r2SCAN gives a two-dimensional structure of HfS4W a vacuum work function of 6.18 eV.

PBEsol predicts that Al3Ga2InSb6 [Pm] has a bulk modulus K of 51 GPa.

r2SCAN gives C49 HfSi2 a volume per atom of 16.2 Å³/atom. Measurements on it find a volume of 16.23 Å³/atom (diffraction).

PBE+D3(BJ) predicts that HfNbSe6Zr [P3m1] has a volume per atom of 23.0 Å³/atom.

PBEsol gives Y2Al2GeSi [Amm2] a volume per atom of 19.5 Å³/atom.

PW91 predicts that GeO8Si2Zr [C2] ((100) in-plane biaxial strain of -4.5%, no out-of-plane cell relaxation) has a theoretical lowest direct band-gap energy E_dir of 4.457 eV.

vdW-DF-C09 predicts that P2Pd [I4/mmm] has a ΔHf of 0.16 eV/atom.

r2SCAN predicts that ordered Nb0.5Ta0.5C [P4/mmm] (keeping the ZrTaC2 lattice) has a mean nearest-neighbour (NN) spacing of 2.284 Å and an average Nb-site bond length (6 nearest neighbors) of 2.289 Å.

LAK predicts that GeO8Si2Sn [Immm] (under uniaxial strain of -1% in the [100] direction) has a direction-averaged hole mass mh (harmonic mean) of 1.382 mₑ, a strain energy of 1.539 meV atom⁻¹ and a uniaxial stress (+ tensile, − compressive) of -4.857 GPa.

PBE predicts that Al3CuPd3Pt [P4mm] ((100) plane strained biaxially by -1.2%) has a density of electronic states g(E) within roughly 0.2 eV on either side of the Fermi level of 0.351 states/eV per atom and an average in-plane stress (tensile positive) of -0.326 GPa.

PET-OMat-S (machine-learned potential) gives GaBP2 [P3m1] a bulk modulus K of 102 GPa.

PBE predicts that rutile O2Sn ((001) plane strained biaxially by +1.5%) has a volume per atom of 12.9 Å³/atom. Experimentally, unstrained O2Sn (P42/mnm) has a volume of 11.92 Å³/atom (diffraction).